In the lab, unstrained IrSi (MnP type, Pnma) shows a density of 13.067 g/cm³ (X-ray density). Within DFT-PBEsol, IrSi [P2₁3, No. 198] (+0.5% strain applied along the [001] axis) is found to have a density ρ of 13.82 g cm⁻³, an average nearest-neighbour interatomic distance of 2.464 Å, a shortest Si nearest-neighbour distance of 2.464 Å, a d_max from Si to its first coordination shell of 2.945 Å and a mean transverse strain ε_trans of -0.174 %.

Cu₂CdSnO₄ [I4mm, No. 107] was studied in optB88-vdW, where its cell volume per atom equals 12.6 A^3/atom.

Ba₂ZrTiO₆ [P4/mmm, No. 123] (-2% strain applied along the [110] axis) was studied in DFT-PBE, where its a equals 4.122 Å, its lattice parameter c equals 8.275 Å, its density ρ equals 6.022 g cm⁻³, its average nearest-neighbour interatomic distance equals 2.194 Å, its shortest Ba nearest-neighbour distance equals 2.859 Å and its d_max from Ba to its first coordination shell equals 2.983 Å.

Within PBE+U, Sr₃Co₂O₅ [Immm, No. 71] is found to have a cell volume per atom of 14.6 A^3/atom.

Within PBE0@PBE, a two-dimensional crystal of Ge₂SeTe (uniaxial strain of -2% in the sheet plane, transverse to the shortest primitive vector) is found to have a calculated energy gap of 1.55 eV.

WMoSe2Te2 [P-6m2] (-0.75% biaxial strain in the (0001) plane) was studied in PBEsol+D3(BJ) (remark: doubtful), where its mean electronic dielectric constant ε_∞ equals 16.92.

GeSiC2 [P63mc] was studied in DFT-PBE, where its cell volume per atom equals 11.3 A^3/atom.

Within SevenNet-0 (machine-learned potential), Fe6Cd2CN [P4/mmm] is found to have a single-crystal elastic constant C44 of 46.22 GPa, a ν_VRH of 0.349, a polycrystalline P-wave velocity of 5.654 km/s, a v_t (polycrystal) of 2.720 km/s and an elastic-constant Debye temperature T_D of 401.7 K.

In₂Ag₄Cl₅Br [P3m1, No. 156] ((101̄0)-plane biaxial strain: +2%, cell clamped out of plane) was studied in SevenNet-0 (machine-learned potential), where its total energy per atom referenced to zero strain equals 3.422 meV atom⁻¹ and its average in-plane stress (σ_xx + σ_yy)/2 (tensile > 0) equals 0.778 GPa.

Experiment gives LiF (Fm-3m) a volume of 8.17 Å³/atom (diffraction). Within WC, wurtzite LiF is found to have a cell volume per atom of 10.1 A^3/atom.

Within SevenNet-l3i5 (machine-learned potential), TaNbO₄ [P2₁/c, No. 14] (+3.6% equibiaxial strain in (100)) is found to have a total energy per atom referenced to zero strain of 30.98 meV atom⁻¹ and an average in-plane stress (σ_xx + σ_yy)/2 (tensile > 0) of 11.34 GPa.

A sheet of SnPbBi4Te8 was studied in DFT-r2SCAN, where its calculated energy gap equals 0.23 eV.

Si2CGe [Pm] (-2.25% biaxial strain in the (001) plane) was studied in DFT-PBEsol, where its a equals 6.072 Å, its b equals 3.326 Å, its lattice parameter c equals 8.544 Å, its density ρ equals 4.065 g cm⁻³, its average nearest-neighbour interatomic distance equals 2.011 Å and its shortest C nearest-neighbour distance equals 1.879 Å.

Within DFT-r2SCAN, HfSi₄C₅ [I4̄, No. 82] is found to have a lowest optical phonon frequency at Γ (imaginary shown as negative) of 207.7 cm⁻¹, a mean electronic dielectric constant ε_∞ of 8.503 and a long-wavelength refractive index n_∞ averaged over polarisation directions of 2.916.

GeSi₃O₈ [C2, No. 5] (+1.5% equibiaxial strain in (001)) was studied in DFT-PBE, where its calculated energy gap equals 4.46 eV.

K₃BiCl₆ [Fm3̄m, No. 225] was studied in MACE-MPA-0+D3(BJ) (machine-learned potential), where its formation energy per atom equals -1.75 eV atom⁻¹.

Within vdW-DF-C09, rock-salt SiC [Fm-3m] is found to have a density of states N(E) averaged over approximately E_F ± 0.2 eV of 0.161 states/eV per atom, an average v_F of 5.415 10⁵ m/s and a total-energy difference E − E_R3̄m of -58.64 meV atom⁻¹.

Within DFT-r2SCAN, V₃CrO₄F₄ [Ama2, No. 40] is found to have a maximum spin magnetic moment on a single atom of 3.000 μ_B.

Within DFT-PBEsol, KScSn₂O₆ [Amm2, No. 38] is found to have a cell volume per atom of 13.3 A^3/atom.

TaWMo₂S₈ [Pmm2, No. 25] was studied in DFT-PBE, where its density of states N(E) averaged over approximately E_F ± 0.4 eV equals 0.215 states/eV per atom.

ScC₂ [P6/mmm, No. 191] was studied in DFT-PBEsol, where its density ρ equals 4.651 g cm⁻³, its average nearest-neighbour interatomic distance equals 1.880 Å, its a equals 2.760 Å, its lattice parameter c equals 3.733 Å and its avg. NN distance at the C site (3 neighbors) equals 1.593 Å.

Within LDA (VWN), FeB-type TiSi [Pnma, No. 62] (remark: doubtful: the average over energy may be far from the value at the Fermi level itself, and can even change the other way) is found to have a density of states N(E) averaged over approximately E_F ± 0.2 eV of 0.321 states/eV per atom.

PdFePtNi [Pmmm] was studied in LDA (VWN), where its density of states N(E) averaged over approximately E_F ± 0.2 eV equals 0.926 states/eV per atom, its spin polarization near the Fermi level equals -59.49 % and its maximum spin magnetic moment on a single atom equals 3.121 μ_B.

Within DFT-PBE, La₂ScLuO₆ [Pm, No. 6] is found to have an electron effective mass m* of 0.64 m_e.